Mg3TaIr4 (P4/mmm) | HSE | theoretical band gap: 0.0 eV
A15 Mo3Ir | BEEF-vdW | energy of formation: -0.1 eV/atom
Lu3Cu2AgO6 (C2/m) | GGA-PBEsol | bulk modulus: 130 GPa
Ca2Ir2GaSi (P4mm) | r²SCAN | density of states within about 0.2 eV of the Fermi level: 0.426 states/eV per atom | Drude plasma energy (mean over directions): 3.039 eV | Drude plasma energy (in the basal plane): 3.243 eV | Drude plasma energy (along c): 2.584 eV | resistivity times mean free path, ρλ (mean over directions): 22.00 10⁻¹⁶ Ω m² | resistivity times mean free path, ρλ (in the basal plane): 19.77 10⁻¹⁶ Ω m²
Sc2Nb2O7 (C2/m) | r²SCAN | density of states within about 0.4 eV of the Fermi level: 0.246 states/eV per atom | highest zone-centre vibration of the computed cell: 773.3 cm⁻¹
Zr4AlGa (I422) | LDA (remark: doubtful: it includes the strain energy of another functional's geometry) | energy of formation: -0.4 eV/atom
MgCu4In (F-43m), on the lattice of YCu4In | LDA | density of states within about 0.2 eV of the Fermi level: 0.476 states/eV per atom
ZrPt3Si2 (P6/mmm) | PET-OMat-S (machine-learned potential) | energy of formation: -0.6 eV/atom
Ca3Al2Se6 (R3) | HSE | energy of formation: -1.5 eV/atom
MnAu5 (Cmmm) | PBEsol+DMFT | largest lasting moment of a d shell in the paramagnet: 3.951 μB | largest instantaneous moment of a d shell: 4.023 μB
YSi2NbO8 (I-4m2), on the lattice of LaSi2NbO8 | HSE | theoretical smallest direct gap: 3.919 eV
Si (Ia-3), -1.5% uniaxial strain along [001] | TPSS | volume: 18 Å³/atom; vs experiment: unstrained Si (Ia-3): volume = 18.26 Å³/atom (diffraction)
Hg5ZnSe2Te4 (P3m1) | HSE (remark: doubtful: it includes the strain energy of another functional's geometry) | energy of formation: -0.3 eV/atom
SnGeO4 (P2_12_12) | r²SCAN | lattice constant a: 4.504 Å | lattice constant b: 5.029 Å | lattice constant c: 5.543 Å | density: 6.754 g/cm³ | mean distance to the nearest neighbour: 1.915 Å
Ir2Bi2SeS (P2_1) | LDA | energy of formation: -0.3 eV/atom
Cu2GeSTe2 (Imm2), +3% uniaxial strain along [001] | PET-OMat-S (machine-learned potential) | energy relative to the unstrained cell: 2.117 meV/atom | uniaxial stress, positive in tension: 0.979 GPa
LuPd4In (F-43m) | SevenNet-0 (machine-learned potential) | volume: 18 Å³/atom
Ga7N3Sb2As2 (P1) | r²SCAN | energy of mixing from Ga7N3As4 and Ga7N3Sb4 in the R3 structure: 19.34 meV/atom
Ga6N2P3As (P3m1), +1% biaxial strain in the (0001) plane | GGA-PBEsol (remark: without LO-TO splitting) | top optical phonon: 598 cm-1
MnPtCoNi5 (P4/mmm) | r²SCAN | volume: 12 Å³/atom
Ag2SnGeAs2 (P1), on the lattice of Au2SnGeAs2 | GGA-PBEsol | density of states within about 0.2 eV of the Fermi level: 0.176 states/eV per atom
Sr3CaO4 (Pm-3m) | HSE06+BSE | refractive index at 589 nm with excitons: 2.042
Hf2Si (I4/mcm), +1% uniaxial strain along [110] | r²SCAN | lattice constant a: 6.584 Å | lattice constant c: 5.159 Å | density: 11.44 g/cm³ | mean distance to the nearest neighbour: 2.727 Å | shortest distance from Si to its first shell of neighbours: 2.580 Å | longest distance from Si to its first shell of neighbours: 2.808 Å; vs experiment: unstrained Hf2Si (C16, I4/mcm): density = 11.7 g/cm³ (X-ray density); unstrained Hf2Si (tetragonal, I4/mcm): a = 6.48, c = 5.21 Å
D022 VNi3, +1.6% uniaxial strain along [001] | HSE | lowest optical phonon at the zone centre (negative if imaginary): 197.8 cm⁻¹